Simulation summary

trigonal GaRbSbH(11-20) surface (space group #156), film 8.7 angstroms in thickness / DFT-LDA / electron affinity 2.61 eV
monoclinic RhSbS₃ (space group #11), two-dimensional (2D) nanosheet, layer count 2 / r2SCAN+D3(BJ)+SOC / electron affinity 4.81 eV
orthorhombic PbSbO₂I(1 0 0) surface (space group #63), film 8.6 angstroms in thickness / BEEF-vdW / electron affinity 4.59 eV
RbO4Br (space group Pnma), (100) surface, 9.4 Å film / MGGAC / electron affinity 2.71 eV
monoclinic ZnHg₂SeTe₂(0 1 0) surface (space group #8), film 4.4 angstroms in thickness / r²SCAN / electron affinity 3.65 eV
orthorhombic Sc₂S₂Te(0 1 0) surface (space group #71), film 10.1 angstroms in thickness / r²SCAN / electron affinity 4.16 eV
monoclinic Ba₂SbSnP(0 1 0) surface (space group #11), film 4.6 angstroms in thickness / r²SCAN / electron affinity 3.17 eV
IrCuO4 (space group I41md), (110) surface, 6.6 Å film / HISS (remark: doubtful) / electron affinity 7.43 eV
orthorhombic FeP₄ (iron tetraphosphide) (space group #20), (1 1 0) face, film 8.9 angstroms in thickness / r²SCAN / electron affinity 4.64 eV
rock-salt strontium polonide(0 0 1) surface, film 6.8 angstroms in thickness / r²SCAN / electron affinity 2.35 eV
hexagonal MoTe₂ (molybdenum ditelluride) (space group #187), two-dimensional (2D) nanosheet, layer count 4 / rVV10 / electron affinity 4.06 eV; vs experiment: MoTe2 (P63/mmc): electron affinity = 4.14 eV (film, 5.6 nm, UPS valence edge combined with the Tauc gap)
rhombohedral SnSrS₃(11-20) surface (space group #148), film 6.8 angstroms in thickness / HSEsol / electron affinity 4.28 eV
tetragonal Hg₂Cd₃S₄Se(1 0 0) surface (space group #119), film 8.3 angstroms in thickness / r2SCAN+D3(BJ) / electron affinity 4.51 eV
monoclinic Rb₅H₃Cl₂(0 1 0) surface (space group #12), film 8.7 angstroms in thickness / r2SCAN+D4 (remark: doubtful: the cells may differ in a second way, such as a distortion that only some of them made, so their differences needn't come from the stated change) / electron affinity 0.43 eV
HgBiAs (space group R3m), (11-20) surface, 10.0 Å film / SG4 / electron affinity 3.62 eV
monoclinic Zn₂Hg₂S₃Se(0 1 0) surface (space group #8), film 6.0 angstroms in thickness / GGA-PBEsol / electron affinity 4.19 eV